At the DFT (r2SCAN) level, rhombohedral LaHf3N4 (space group R-3m) shows a formation energy of -1.84 eV/atom. At the DFT (PBEsol) level, the (111) face of tetragonal YNiBC (space group P4/nmm) (spin-unpolarized) shows a workfunction of 3.97 eV. At the r2SCAN+rVV10 level, hexagonal MgInCl3 (space group P63/mmc) shows a formation energy of -1.71 eV/atom. At the RPBE level, ZrSi2O6 (space group C2/c) (compare: mixture) shows a V_0 (RPBE) of 13.59 A^3/atom and a ΔE_f (RPBE) of -2.814 eV/atom. At the r2SCAN+DMFT at 600 K with a fixed double counting level, HfIrZn (space group Pnma) (double counting: fixed, bands: r2scan, kelvin: 600) shows a proportion of states on the magnetic ions at the poorer edge of the DMFT band gap, defined as 0 if the gap is absent or set by a broad band of 0.00 %. According to hybrid DFT (HSE06), monoclinic Rb2SiS3 (space group C2/m) has a calculated direct gap E_g^dir of 4.00 eV. At the DFT (PBEsol) level, orthorhombic Pr3Co3Ga (space group Cmcm) shows a volume per atom of 19.7 A^3/atom. According to G0W0 with the Wannier-Mott model (from r2SCAN), trigonal NaGeSbTe3 (space group P3m1) (remark: estimated for the indirect exciton, with the direct one at 1.41 eV, and with the binding by the Wannier-Mott model) has a calculated G0W0+BSE optical gap of 1.25 eV. At the LAK level, antifluorite dimagnesium silicide shows a formation energy of -0.15 eV/atom. Experimentally, it has a formation enthalpy of -67 kJ/mol, or -0.23 eV/atom. At the hybrid DFT (HSE06) level, monoclinic Y2VO5 (space group C2/c) shows a calculated direct gap E_g^dir of 2.78 eV, a crystallographic density D_x of 4.55 g/cm³ and an E_compound − E_competing phases of 50 meV atom⁻¹. According to DFT (r2SCAN), YAG (yttrium aluminium garnet) has a high-frequency dielectric constant ε_∞ (r2SCAN) of 3.40. When it is measured, the electronic permittivity is 3.5 (garnet). At the r2SCAN+U level, o-lithium manganese dioxide shows a magnetization M of 0.00 μB/atom.